Simulation summary

| Crystal | Symmetry | Case | Method | Remark | Result | experiment |
|---|---|---|---|---|---|---|
| ZnCd2MgSe4 | I-4 | biaxial ε∥ = -1.2%, (001) plane | WC | - | electron effective mass 0.10 mₑ | - |
| Sr2TiNbO6 | P4/mmm | - | SevenNet-0 (machine-learned potential) | - | elastic stiffness constant C44 67.22 GPa | - |
| CrPdO3 | C2/c | - | r²SCAN | - | largest atomic spin magnetic moment 2.870 μB | - |
| TiReSe4 | P-6m2 | at 1.5 GPa | vdW-DF-cx | - | average DOS within approximately ±0.2 eV of the Fermi level 0.744 states/eV per atom | - |
| gallia | R-3c | lattice fixed to that of Al2O3 | HSE06@PBE | - | computed band-gap energy 5.70 eV | unstrained Ga2O3 (α, corundum, R-3c): band gap = 5.1 eV |
| 3C-silicon carbide | - | -0.5% [001] uniaxial strain | PBE+D3(BJ) | - | V/N 10.3 A^3/atom | unstrained SiC (F-43m): volume = 10.35 Å³/atom (diffraction) |
| chromium trifluoride | R-3c | biaxial ε∥ = +2.4%, (0001) plane | PBEsol+U | - | V/N 11.8 A^3/atom | - |
| TeMoO6 | Pm | - | rVV10 | - | D_calc 5.308 g cm⁻³; avg. NN distance rNN 1.849 Å; cell parameter a 3.867 Å; lattice constant b 3.849 Å; length of lattice vector c 6.962 Å; ∠(a, c) of the conventional cell 105.3 deg | - |
| Ga2Y3N5 | C2/m | - | PBEsol | - | V/N 12.9 A^3/atom | - |
| Hf3C2N | C2/m | biaxial ε∥ = +0.75%, (010) plane | vdW-DF-C09 | - | average DOS within approximately ±0.4 eV of the Fermi level 0.196 states/eV per atom | - |
| tungsten disulphide | - | sheet | PET-OMat-S (machine-learned potential) | without LO-TO splitting | highest-frequency Γ mode without LO–TO splitting 426 cm-1 | - |
| Bi4PO4I | C2/m | - | MACE-MPA-0 (machine-learned potential) | - | V/N 21.4 A^3/atom | - |
| NiInO3 | P4mm | - | PET-OMat-S (machine-learned potential) | not the ground state | V/N 12.1 A^3/atom | - |
| Pb2HfTiO6 | P4mm | - | rSCAN | - | hole eff. mass (directional harmonic avg.) 0.542 mₑ | - |
| GaYN2 | P-4m2 | -0.75% [001] uniaxial strain | HSE06@PBE | - | computed smallest direct gap 2.790 eV | - |
| Ruddlesden-Popper Fe2Sr3O6 | - | biaxial ε∥ = +2.4%, (110) plane | PBE | - | strain perpendicular to the (110) plane -1.142 % | - |